First-principles data

SevenNet-l3i5 (machine-learned potential) predicts that Al3Ga2As5 [Imm2, orthorhombic] has an enthalpy of formation of -0.44 eV per atom. PET-OMat-S (machine-learned potential) gives InYP2 [R-3m, rhombohedral] (remark: without LO-TO splitting) a highest phonon wavenumber at q = 0 (without LO–TO splitting) of 272 cm-1. MACE-MPA-0 (machine-learned potential) gives Al8Cu3Pt2Co3 [Pmm2, orthorhombic] an enthalpy of formation of -0.55 eV per atom. PBEsol predicts that MoSi2C3 [P3m1] has a N(E) within ~0.4 eV of E_F of 0.267 states/eV per atom. LDA predicts that the (11-20) surface of KYF4 [R-3m] (8.1 Å film) has a surface energy per unit area of 0.58 J/m^2. PBEsol predicts that the point defect V_In⁰ in InBaBO3F2 [P-62c, hexagonal] (48 atoms/cell) has a total spin magnetic moment of the cell of 2.997 Bohr magnetons and a largest single-site spin moment (m_max) of 0.379 Bohr magnetons. PBEsol predicts that the (0001) surface of rhombohedral Sb [R-3m, rhombohedral] (film thickness 11.0 Å) (remark: doubtful: the k-mesh, or the interpolation on it, may be too coarse) has a N(E) within ~0.2 eV of E_F of 0.075 states/eV per atom. PBE predicts that PdPtSi [P31m, trigonal] has a N(E) within ~0.4 eV of E_F of 0.199 states/eV per atom. PBE gives Zn2Mg3O5 [C2/m, monoclinic] (remark: doubtful) a hole effective mass (harmonic mean over directions) of 0.969 mₑ. PBEsol predicts that the (0 0 1) surface of rock-salt NiH (film thickness 7.3 Å) has a surface energy per unit area of 1.55 J/m^2. LDA predicts that CaMgCo4O8 [Amm2] has a frequency of the highest optical mode at Γ in the computed cell of 675.5 cm-1. PBE gives the (1 1 0) surface of Ru2NbTi [Fm-3m, cubic] (film thickness 8.8 Å) a mean nearest-neighbour distance of 2.623 Å, a film thickness measured between the outermost atomic centers of 6.765 Å and a shortest interatomic distance of 2.525 Å. SevenNet-0 (machine-learned potential) gives MgLi4 [C2/m, monoclinic] an enthalpy of formation of -0.02 eV per atom. r²SCAN+SOC gives Mo2WTa3 [Amm2, orthorhombic] a N(E) within ~0.4 eV of E_F of 0.670 states/eV per atom. PBE predicts that Li2PtGa [F-43m] has a N(E) within ~0.2 eV of E_F of 0.339 states/eV per atom and a mean Fermi velocity ⟨v_F⟩ of 8.627 10⁵ m/s. PET-OMAD-S (machine-learned potential) gives a neutral Ta vacancy in TaNbTiN3 [P3] (36-atom cell, from the pure elements) an E_f of 5.38 eV. MACE-MPA-0+D3(BJ) (machine-learned potential) gives half-Heusler BiPtLa [F-43m, cubic] a cell volume per atom of 26.9 A^3/atom. PBE+D3 gives the point defect V_Al⁰ (next to 1 As and 3 P) in Al2PAs [R3m, rhombohedral] (28 atoms/cell) (remark: doubtful: the moment doesn't fit the electron count, so bands are partly filled on this k-mesh) a total spin magnetic moment of the cell of 2.844 Bohr magnetons and a largest single-site spin moment (m_max) of 0.573 Bohr magnetons. PBE gives N substituting for O (site 1 of 4) in BaSrTi2O6 [Amm2] (1 in 18) (remark: doubtful: it includes the strain energy of another functional's geometry) a substitution energy of 4.87 eV. LDA predicts that a two-dimensional crystal of alpha-PtO2 [P-3m1, trigonal] (1L) has a cleavage energy E_cl of 0.24 J/m^2. PBEsol gives Al2In5As5Sb2 [R3m, rhombohedral] an enthalpy of formation of -0.18 eV per atom. MACE-MPA-0 (machine-learned potential) predicts that GaAl2InO6 [Cm] has a G_H of 53.99 GPa, a VRH-averaged elastic modulus E of 144.4 GPa, a frequency of the highest optical mode at Γ in the computed cell of 777.4 cm-1, a ΔE_mix vs. Cm GaAl3O6 and Cm GaIn3O6 of 83.77 meV atom⁻¹, a Poisson's ratio (Hill) of 0.337 and an isotropic aggregate V_P of 6.588 km/s. AM05 predicts that the (10-10) surface of TaN [P-62m, hexagonal] (film thickness 15.1 Å) has a N(E) within ~0.2 eV of E_F of 0.350 states/eV per atom. PBE+D3(BJ) gives beta-MgCl2 [P-3m1, trigonal] a cell volume per atom of 22.1 A^3/atom. As measured, MgCl2 (P-3m1) has a volume of 22.68 Å³/atom (diffraction). PBE+D3(BJ) predicts that a two-dimensional crystal of SnHfS4 [C2/m, monoclinic] (2 layers thick) has a mean nearest-neighbour distance of 2.552 Å, a thickness excluding van der Waals radii of 8.784 Å and an average interlayer distance d of 5.841 Å. HSE06 gives the (1 1 0) surface of diamond cubic Si (11.5 Å slab, dangling bonds saturated with H) a calculated lowest direct band-gap energy E_dir of 1.622 eV. In the lab, bulk Si (Fd-3m) shows a smallest direct gap of 3.4 eV (298 K, at Γ). MACE-MPA-0 (machine-learned potential) predicts that VTa2C3 [I4/mmm, tetragonal] has an enthalpy of formation of -0.58 eV per atom. HSE06@PBE predicts that a two-dimensional crystal of Ge2Sb2S5 [P-3m1, trigonal] (2 layers thick) has a conduction band minimum below the vacuum level of 4.79 eV. rev-vdW-DF2 gives a neutral Se-on-Te antisite in WMoSe2Te2 [P-6m2] (24-atom cell, from the pure elements) an E_f of -0.81 eV. PBEsol predicts that the point defect In_Al⁰ in Al2InSb3 [I-4m2, tetragonal] (30-site supercell, all Δμ = 0 relative to the elemental phases) has an E_f of 0.08 eV. PW91 gives the (110) surface of bcc Fe [Im-3m] (8.0 Å film) a calculated band gap E_g of 0.00 eV. Experiment gives bulk Fe (Im-3m) a band gap of 0 eV (a metal, no gap). LDA gives Ti2Sc2O7 [C2/m, monoclinic] an enthalpy of formation of -3.66 eV per atom.